Simulation summary

* wurtzite gallium nitride in P63mc, no. 186, +1.5% isotropic strain within the (0001) plane: DFT (PBE) cell parameter a 3.267 angstrom, c-axis lattice parameter 5.208 angstrom, density ρ 5.777 g/cm^3, average nearest-neighbor distance 1.979 angstrom, smallest first-neighbour distance of gallium 1.979 angstrom, longest Ga bond length in the first coordination shell 1.987 angstrom [observed: unstrained GaN (P63mc): density = 6.15 g/cm³ (298 K); unstrained GaN (hexagonal, P63mc): a = 3.19, c = 5.18 Å]
* PZO in Pnma, no. 62, uniaxially strained by +2% along [010]: DFT (PBEsol) cell parameter a 5.803 angstrom, unit-cell edge length b 8.389 angstrom, c-axis lattice parameter 5.765 angstrom, density ρ 8.199 g/cm^3, average nearest-neighbor distance 2.186 angstrom, smallest first-neighbour distance of zirconium 2.093 angstrom [observed: unstrained PbZrO3 (Pbam): density = 8.3 g/cm³]
* NbWReS6, 2D sheet, uniaxial ΔL/L0 = +0.5% along the in-plane direction orthogonal to a shortest lattice vector: DFT (PBE) cell parameter a 3.203 angstrom, unit-cell edge length b 16.73 angstrom, average nearest-neighbor distance 2.414 angstrom, out-of-plane distance between the outermost atoms 3.206 angstrom, smallest first-neighbour distance of niobium 2.463 angstrom, longest Nb bond length in the first coordination shell 2.463 angstrom
* CaCeFe2O6 in R32, no. 155, P = 4 GPa: DFT (PBEsol) cell parameter a 5.342 angstrom, c-axis lattice parameter 12.62 angstrom, density ρ 6.194 g/cm^3, average nearest-neighbor distance 1.980 angstrom, smallest first-neighbour distance of oxygen 1.895 angstrom, longest O bond length in the first coordination shell 1.918 angstrom
* GeTeSe4 in Cmmm, no. 65: DFT (PBEsol) cell parameter a 8.896 angstrom, unit-cell edge length b 9.115 angstrom, c-axis lattice parameter 3.897 angstrom, density ρ 5.425 g/cm^3, average nearest-neighbor distance 2.609 angstrom, smallest first-neighbour distance of germanium 2.556 angstrom
* K3Ta2NbO9 in P4/mmm, no. 123, -1% isotropic strain within the (110) plane: DFT (PBEsol) cell parameter a 3.981 angstrom, c-axis lattice parameter 11.84 angstrom, density ρ 6.336 g/cm^3, average nearest-neighbor distance 2.143 angstrom, smallest first-neighbour distance of oxygen 1.966 angstrom, longest O bond length in the first coordination shell 1.990 angstrom
* Cs4Au6S5 in P31m, no. 157, uniaxially strained by +1% along [0001]: DFT (PBEsol) cell parameter a 10.21 angstrom, c-axis lattice parameter 5.377 angstrom, density ρ 6.415 g/cm^3, average nearest-neighbor distance 2.621 angstrom, smallest first-neighbour distance of sulfur 2.298 angstrom, longest S bond length in the first coordination shell 2.305 angstrom [observed: unstrained Cs4Au6S5 (P31m): a = 10.243, c = 5.29 Å (diffraction)]
* DyFe4Zn2Si4 in I-42m, no. 121: DFT (PBE) cell parameter a 6.434 angstrom, c-axis lattice parameter 7.891 angstrom
* h-BN in P63/mmc, +2% uniaxial strain along [0001]: r2SCAN+rVV10 cell parameter a 2.501 angstrom, c-axis lattice parameter 6.662 angstrom, density ρ 2.283 g/cm^3, average nearest-neighbor distance 1.444 angstrom, smallest first-neighbour distance of boron 1.444 angstrom, longest B bond length in the first coordination shell 1.444 angstrom [observed: unstrained BN (h-BN, P63/mmc): density = 2.27 g/cm³; unstrained BN (hexagonal (B12), P63/mmc): a = 2.51, c = 6.7 Å]
* CeAlSn in I41md, -1.6% biaxial strain in the (001) plane: DFT (PBEsol) cell parameter a 4.283 angstrom, c-axis lattice parameter 15.96 angstrom, density ρ 6.483 g/cm^3, average nearest-neighbor distance 2.803 angstrom, smallest first-neighbour distance of cerium 3.289 angstrom, longest Ce bond length in the first coordination shell 3.452 angstrom
* C5Si in P3m1, no. 156, -1.5% isotropic strain within the (0001) plane: DFT (PBEsol) cell parameter a 2.674 angstrom, c-axis lattice parameter 6.775 angstrom, density ρ 3.488 g/cm^3, average nearest-neighbor distance 1.579 angstrom, smallest first-neighbour distance of carbon 1.522 angstrom, longest C bond length in the first coordination shell 1.626 angstrom
* Fe3NiB4 in Cm, no. 8, uniaxially strained by +0.5% along [100]: DFT (PBE) cell parameter a 5.794 angstrom, unit-cell edge length b 5.960 angstrom, c-axis lattice parameter 3.964 angstrom, density ρ 7.017 g/cm^3, average nearest-neighbor distance 1.964 angstrom, smallest first-neighbour distance of nickel 2.113 angstrom
* ordered In0.5GaAl0.5Se3 in R3, no. 146, +2.4% isotropic strain within the (0001) plane: DFT (PBEsol) cell parameter a 6.730 angstrom, c-axis lattice parameter 17.36 angstrom, density ρ 5.524 g/cm^3, average nearest-neighbor distance 2.585 angstrom, smallest first-neighbour distance of selenium 2.562 angstrom, longest Se bond length in the first coordination shell 2.820 angstrom
* spinel HgAl2Se4: DFT (PBE) cell parameter a 11.00 angstrom, density ρ 5.693 g/cm^3, average nearest-neighbor distance 2.607 angstrom [observed: a = 10.78 Å (diffraction), density = 6.06 g/cm³ (spinel, metastable high-pressure phase, X-ray density)]
* Fe4Co3Ni in P4/mmm, +1.5% uniaxial strain along [110]: DFT (PBE) cell parameter a 4.044 angstrom, c-axis lattice parameter 5.645 angstrom, density ρ 8.258 g/cm^3, average nearest-neighbor distance 2.463 angstrom, smallest first-neighbour distance of nickel 2.471 angstrom, longest Ni bond length in the first coordination shell 2.471 angstrom
* Ni3Sn3Sb in Cm, no. 8, +1% isotropic strain within the (100) plane: DFT (PBE) cell parameter a 12.20 angstrom, unit-cell edge length b 4.133 angstrom, c-axis lattice parameter 5.376 angstrom, density ρ 8.323 g/cm^3, average nearest-neighbor distance 2.626 angstrom, smallest first-neighbour distance of tin 2.560 angstrom
* ReMnPt4Ga2 in R-3m, no. 166: DFT (PBEsol) cell parameter a 4.314 angstrom, c-axis lattice parameter 21.93 angstrom, density ρ 16.37 g/cm^3, average nearest-neighbor distance 2.586 angstrom, smallest first-neighbour distance of gallium 2.554 angstrom, longest Ga bond length in the first coordination shell 3.169 angstrom
* Sn2Si2Ge3C in Cm, no. 8: DFT (PBE) cell parameter a 14.81 angstrom, unit-cell edge length b 3.881 angstrom, c-axis lattice parameter 6.950 angstrom, density ρ 4.918 g/cm^3, average nearest-neighbor distance 2.293 angstrom, ∠(a, c) of the conventional cell 117.7 deg
* ordered Si0.5Sn0.5 in Pmma, no. 51: DFT (PBEsol) cell parameter a 4.164 angstrom, unit-cell edge length b 4.248 angstrom, c-axis lattice parameter 6.036 angstrom, density ρ 4.566 g/cm^3, average nearest-neighbor distance 2.511 angstrom
* ordered BaZr0.5Ti0.5O3 in P4/mmm, no. 123: DFT (r2SCAN) cell parameter a 4.120 angstrom, c-axis lattice parameter 8.170 angstrom, density ρ 6.103 g/cm^3, average nearest-neighbor distance 2.182 angstrom, smallest first-neighbour distance of oxygen 1.945 angstrom, longest O bond length in the first coordination shell 2.140 angstrom
* V3SbF12 in Im-3m: PBE+U cell parameter a 8.132 angstrom
* Pd2CoNiO4 in P2/m, no. 10, uniaxially strained by -4.5% along [001]: DFT (PBEsol) cell parameter a 4.956 angstrom, unit-cell edge length b 2.868 angstrom, c-axis lattice parameter 5.849 angstrom, density ρ 8.055 g/cm^3, average nearest-neighbor distance 1.898 angstrom, smallest first-neighbour distance of palladium 1.938 angstrom
* ordered Sc0.25Al0.75N in P3m1, no. 156: DFT (PBEsol) cell parameter a 3.199 angstrom, c-axis lattice parameter 10.25 angstrom, density ρ 3.325 g/cm^3, average nearest-neighbor distance 1.916 angstrom
* CuAu-ordered Ga0.5Al0.5N, uniaxially strained by +3% along [001]: DFT (PBE) cell parameter a 3.137 angstrom, c-axis lattice parameter 4.596 angstrom, density ρ 4.578 g/cm^3, average nearest-neighbor distance 1.929 angstrom, smallest first-neighbour distance of gallium 1.976 angstrom, longest Ga bond length in the first coordination shell 1.976 angstrom